DFT results

Formula	Space group	Functional	Volume [Å³/atom]	expt.
K3AuGe4	#59	DFT-r2SCAN	30.4	volume = 30.13 Å³/atom (diffraction)
Ti2VO5	#11	r²SCAN+U	11.7	-
orthorhombic perovskite SZO	#62	DFT-r2SCAN	13.9	volume = 13.79 Å³/atom (diffraction)
KSmPdO3	C2/m	DFT-HSE06	15.3	volume = 15.23 Å³/atom (294 K, diffraction)
Bi3Sb2Te2	#12	r²SCAN+rVV10	33.7	-
Sm6OsO12	#148	DFT-r2SCAN	14.5	-
barite-type barium manganate	-	DFT-r2SCAN	15.2	volume = 15.10 Å³/atom (diffraction)
La6BO6N3	#63	DFT-r2SCAN	15.7	volume = 15.84 Å³/atom (diffraction)
MnRuSn	C2/m	DFT-r2SCAN	16.1	-
Ti2AlGe3	#38	DFT-r2SCAN	15.8	-
Ba2Al3Ge	Pmm2	DFT-r2SCAN	30.1	-
CsBSe3	#14	r²SCAN+rVV10	28.2	volume = 28.56 Å³/atom (diffraction)